| formula | symmetry | case | measured | method | remark | result |
|---|---|---|---|---|---|---|
| α-sodium metavanadate | - | (001) surface plane, 11.1 Å film | bulk NaVO3 (C2/c): band gap = 3.1 eV (powder, 295 K, diffuse reflectance) | HISS | - | computed smallest direct gap 5.492 eV |
| RhNi3 | Pm-3m | (111) surface plane, 4.1 Å film | - | PBEsol | - | computed band gap 0.0 eV |
| Y2Pt2Bi | P4/mbm | neutral Y-on-Pt antisite, 30-atom cell, from the pure elements | - | PBEsol | doubtful | formation energy 2.6 eV |
| PbHg4Se5 | Imm2 | - | - | PBEsol | - | electron effective mass 0.31 electron masses |
| ordered TiCl1.5Br1.5 | P-62m | neutral Ti vacancy (V_Ti), 24-atom cell | - | r2SCAN+D3(BJ) | - | computed widest gap near the Fermi level 0.882 eV; computed gap between filled and empty levels 0.859 eV |
| VTiCN | R3m | neutral C vacancy (Vac_C) (next to 6 V), 32-atom cell | - | PBEsol | - | density of states within about 0.4 eV of the Fermi level 0.444 states/eV per atom |
| Ti2Mo3 | R-3m | Nb substituting for Mo (8-fold site), 1 in 21 | - | r2SCAN | - | lattice constant a 4.447 Å; lattice constant c 13.86 Å; mean distance from the doped site to its 8 nearest neighbours 2.737 Å; change in volume per atom 0.550 % |
| D022 vanadium trialuminide | I4/mmm | Ir on the vanadium site (Ir_V), 1 in 9 | - | r2SCAN+SOC | - | substitution energy -0.1 eV |
| IrCoCuAl | F-43m | (110) surface plane, 6.2 Å film | - | optPBE-vdW | - | work function 5.1 eV |
| TaPt2Ni | F222 | - | - | N12 | - | density of states within about 0.4 eV of the Fermi level 0.477 states/eV per atom |
| FeCoSi | Pnma | Al on the Si site (Al_Si), 1 in 8 | - | HSE06 | - | density of states within about 0.4 eV of the Fermi level 0.239 states/eV per atom; spin polarisation near the Fermi level -16.01 %; net spin moment of the cell 33.06 μB; largest spin moment on one atom 3.057 μB |
| NbVNi6 | P-6m2 | - | - | HSEsol | - | bulk modulus 253 GPa |
| Zr3Ti2Ag | P4/mmm | (110) surface plane, 4.3 Å film | - | HSE06 | - | work function 3.9 eV |
| AuAlSe2 | I-42d | - | - | HSE06 | - | volume 24 Å³ per atom |
| Zr3Sc3Sn2 | Fmmm | - | - | r2SCAN | - | volume 22 Å³ per atom |
| Al2PSb | I-42d | - | - | HSE06 | - | lattice constant a 5.822 Å; lattice constant c 11.55 Å; density 3.505 g/cm³; mean distance to the nearest neighbour 2.458 Å; shortest distance between two atoms 2.394 Å |
| CaOF | C2/m | - | - | optB86b-vdW | doubtful: it includes the strain energy of another functional's geometry | formation energy -3.2 eV per atom |
| YZn6Ga2 | P4/mmm | La on the Y site (La_Y), 1 in 4 | - | PBEsol | doubtful | substitution energy -0.2 eV |
| Li2CdGe | Fm-3m | - | - | PBEsol | - | volume 16 Å³ per atom |
| ordered K0.5Na0.5C | Pnma | Sr on the K site (Sr_K), 1 in 8 | - | r2SCAN+D4 | - | substitution energy 0.6 eV |
| Ti2FePtSb2 | I-42d | (110) surface, 6.4 Å film | - | r2SCAN+rVV10 | - | electron affinity 4.3 eV |
| Hf5Ru6Sn | Immm | neutral Hf vacancy (site 3 of 3), 24-atom cell | - | BEEF-vdW | - | density of states within about 0.4 eV of the Fermi level 0.525 states/eV per atom |
| Ta2W3S5Se5 | Cm | neutral S vacancy (V_S) (site 2 of 5), 30-atom cell | - | r2SCAN+D3(BJ)-ATM | - | density of states within about 0.4 eV of the Fermi level 0.292 states/eV per atom |
| Sc3Rh4Ga | R-3m | - | - | PBEsol | - | density of states within about 0.4 eV of the Fermi level 0.328 states/eV per atom |